PET-OMAD-S (machine-learned potential) gives Ta$_{4}$BC in P4/nbm, tetragonal a shear sound speed (polycrystalline) of 3.034 km/s and a Debye temperature from elastic constants of 427.0 K.
PBE gives PtAgPb in Imma an average volume per atom of 21 A^3/atom.
revPBE+D3(BJ) gives ordered Si$_{0.5}$Sn$_{0.5}$ in R3m, rhombohedral a DOS within ~0.2 eV of E$_{F}$ of 0.108 states/eV per atom.
PBEsol predicts that KO$_{4}$I in I4$_{1}$/a, tetragonal (in the KO$_{4}$Br lattice) (remark: doubtful) has a direction-averaged hole mass m$_{h}$ (harmonic mean) of 7.153 m₀.
In the lab, Rb (Im-3m) shows a volume of 88.23 Å³/atom (77 K, diffraction). AM05 predicts that rubidium in Im$\bar{3}$m, cubic has an average volume per atom of 92 A^3/atom.
SevenNet-l3i5 (machine-learned potential) predicts that CaPbZr$_{2}$O$_{6}$ in P4/mmm, tetragonal (remark: without LO-TO splitting) has a highest Γ-point phonon frequency of 757 cm-1.
PBE gives SrFe$_{2}$Si$_{9}$ in C2/c, monoclinic a unit-cell parameter a of 6.146 Å, a b of 20.67 Å, a c-axis length of 6.124 Å and a β angle of the conventional unit cell of 90.60 deg.
optB88-vdW predicts that a sheet of copper aluminum ditelluride has a calculated E$_{g}$ (direct) of 0.987 eV.